PET-OMat-S (machine-learned potential) predicts that the FeCo4Ni8 (100) surface (space group C2/m, monoclinic) (7.8 Å slab) has a surface energy of 2.60 J/m². MVS predicts that a nanosheet of germanium(II) selenide (GeSe) (space group R-3m, rhombohedral) (2 layers thick) has an ionization potential of 4.51 eV. As measured, GeSe (orthorhombic (GeS-type, Pnma)) has an ionisation energy of 5.47 eV (photoemission). HSE06 predicts that a neutral tungsten-on-tantalum antisite (site 3 of 3) in Ta5WMo6 (space group Immm, orthorhombic) (cell size N_atoms = 24) has a density of states within about 0.4 eV of the Fermi level of 0.472 states/eV per atom. HSE06 predicts that Sc2SbSe (space group R-3m) has a computed band gap of 0.00 eV. r2SCAN predicts that a neutral missing nitrogen atom (next to 4 Ta) in MgTa2N4 (space group Cmcm, orthorhombic) (cell size N_atoms = 42) has a mean outward shift of the defect site's first shell of neighbours of 0.110 Å and a largest shift of a host atom of 0.112 Å. MACE-MPA-0 (machine-learned potential) predicts that a neutral magnesium-on-tantalum antisite in Mg5Ta3N8 (space group R-3m, rhombohedral) (32-atom supercell, referenced to the pure elements) has a defect formation energy of 2.37 eV. r²SCAN+SOC predicts that bismuth replacing germanium (next to 1 Ge, 2 Ir and 1 Rh) in Ca2IrRhGe4 (space group Amm2, orthorhombic) (on 1 of 16 sublattice sites) has a substitution energy of 0.81 eV. r2SCAN predicts that Mg8LaZn4 (space group I4/mmm, tetragonal) has a lattice constant a of 9.760 Å and a lattice constant c of 5.548 Å. r2SCAN predicts that the PtNiAgAl3 (11-20) surface (space group P3m1, trigonal) (8.6 Å slab) has a work function of 4.42 eV. r²SCAN+rVV10 predicts that a neutral missing sodium atom (site 1 of 3) in disodium sulfite (Na2SO3) (space group P-3, trigonal) (36-atom supercell, referenced to the pure elements) has a defect formation energy of 4.03 eV. HISS+SOC gives the PtAl4Ge (101) surface (space group P4/mmm, tetragonal) (6.9 Å slab) a computed band gap of 0.00 eV. HSE06 predicts that Sc5Fe (space group C2/m, monoclinic) has a computed band gap of 0.00 eV.